We ran MACE-MPA-0+D3(BJ) (machine-learned potential) on alpha-MgCl2 [#166] and found that its frequency of the lowest Γ-point optical mode (negative values denote imaginary frequencies) is 155.2 cm⁻¹.
When YGaN2 [#166] is calculated with DFT-PBE, the frequency of the lowest Γ-point optical mode (negative values denote imaginary frequencies) is 85.12 cm⁻¹.
We ran GFN1-xTB (tight binding) on ordered PbSe0.5Te0.5 [#166] ((0001) biaxial strain, ε = -0.5%) and found that its frequency of the lowest Γ-point optical mode (negative values denote imaginary frequencies) is -39.00 cm⁻¹.
When α-GeTe ((0001) biaxial strain, ε = -2.4%) is calculated with DFT-PBEsol, the frequency of the lowest Γ-point optical mode (negative values denote imaginary frequencies) is 99.97 cm⁻¹.
We ran SevenNet-0 (machine-learned potential) on NiSi [#59] ((010) biaxial strain, ε = +3.6%) (remark: doubtful: it relaxed to a cell whose proportions differ from the given one's by over 8%) and found that its frequency of the lowest Γ-point optical mode (negative values denote imaginary frequencies) is 138.2 cm⁻¹.
We ran DFT-PBE on ordered Al0.5Ga0.5N [#156] (-1.5% strain applied along the [1-100] axis) and found that its frequency of the lowest Γ-point optical mode (negative values denote imaginary frequencies) is 179.5 cm⁻¹, its direction-averaged optical dielectric constant is 5.169 and its n_avg (long-wavelength limit, mean over directions) is 2.274. When Al0.5Ga0.5N (alloy, P63mc) is measured, the electronic permittivity is 4.4 (film, in the basal plane, infrared ellipsometry).
We ran MACE-MPA-0 (machine-learned potential) on tetragonal rutile SnO2 (+3% strain applied along the [001] axis) and found that its frequency of the lowest Γ-point optical mode (negative values denote imaginary frequencies) is 117.0 cm⁻¹.
When CaSrZr2O6 [#123] is calculated with DFT-PBE, the frequency of the lowest Γ-point optical mode (negative values denote imaginary frequencies) is -147.1 cm⁻¹.
We ran DFT (LDA) on L10 PtZn (+2% equibiaxial strain in (001), other strain components zero) and found that its frequency of the lowest Γ-point optical mode (negative values denote imaginary frequencies) is 151.3 cm⁻¹.
We ran LAK on ordered AlAs0.5Sb0.5 [#160] and found that its frequency of the lowest Γ-point optical mode (negative values denote imaginary frequencies) is 72.04 cm⁻¹.
When CuPt-ordered In0.5Ga0.5P (0.5 GPa) is calculated with DFT-PBEsol, the frequency of the lowest Γ-point optical mode (negative values denote imaginary frequencies) is 61.52 cm⁻¹.
We ran PET-MAD-S 1.6 (machine-learned potential) on NbBi [I41md] and found that its frequency of the lowest Γ-point optical mode (negative values denote imaginary frequencies) is 94.04 cm⁻¹.
When famatinite Ga0.75Al0.25As is calculated with rev-vdW-DF2, the frequency of the lowest Γ-point optical mode (negative values denote imaginary frequencies) is 76.36 cm⁻¹.
We ran PET-OMat-S (machine-learned potential) on cubic WO3 ((001) biaxial strain, ε = +2.4%) and found that its frequency of the lowest Γ-point optical mode (negative values denote imaginary frequencies) is -197.8 cm⁻¹.
We ran MACE-MPA-0 (machine-learned potential) on HfMoTi2O8 [#12] and found that its frequency of the lowest Γ-point optical mode (negative values denote imaginary frequencies) is -148.3 cm⁻¹.
We ran DFT-PBEsol on ordered InSe0.25S0.75 [#6] and found that its frequency of the lowest Γ-point optical mode (negative values denote imaginary frequencies) is 39.20 cm⁻¹.